We ran PET-OMAD-S (machine-learned potential) on FeTeSe [Pmn21] and found that its cell volume per atom is 18 Å³ per atom.

We ran r²SCAN on a neutral Si-on-Ti antisite (site 2 of 3) in TaTi3Si4 [Pmmm] (32-atom cell, from the pure elements) and found that its E_f is 1.7 eV.

When Ga3As2Sb(010) [Imm2] (thickness t = 6.3 Å) is calculated with PBE, the ionisation energy is 4.6 eV.

We ran PBE on a neutral Al vacancy (next to 8 Al and 4 Ta) in TaNbAl6 [P4/mmm] (32-atom cell) and found that its average outward breathing displacement of the defect's nearest neighbours is -0.028 Å and its maximum displacement of a host atom from its unrelaxed position is 0.060 Å.

We ran PBEsol on the (0001) face of Sr3CrN3 (strontium chromium nitride) [P63/m] (thickness t = 7.9 Å) (remark: doubtful) and found that its electron work function is 2.7 eV.

We ran r²SCAN on a Pb_In center (site 3 of 4) in In4GaAs2Sb3 [Cm] (substituted fraction x = 1/12) (remark: doubtful) and found that its substitution energy E_sub is 1.0 eV.

When rock-salt rubidium hydride(110) [Fm-3m] (thickness t = 4.2 Å) is calculated with HSE06@PBE, the theoretical direct band gap is 3.597 eV. In the lab, bulk RbH (Fm-3m) shows a band gap of 4.91 eV (powder, optical transmission).

We ran PBEsol on Sb substituting for Ru (site 2 of 2) in PbRu3O8 [C2/m] (1 in 6) and found that its density of states within about 0.4 eV of the Fermi energy is 0.572 states/eV per atom.

We ran PBE+D3(BJ) on HfZrSe4 (hafnium zirconium selenide) [P21/m] and found that its mean interlayer distance is 6.051 Å.

We ran PBEsol on a neutral O vacancy (site 2 of 4) in Li3Ti8O16 [P-4m2] (27-atom cell) and found that its density of states within about 0.4 eV of the Fermi energy is 0.388 states/eV per atom.

When ThGaSi (thorium gallium silicide) [I-4m2] is calculated with r²SCAN, the cell volume per atom is 21 Å³ per atom.

We ran PBEsol on the (010) surface of BiSbSTe2 [Cm] (4.2 Å film) and found that its ionisation energy is 4.9 eV.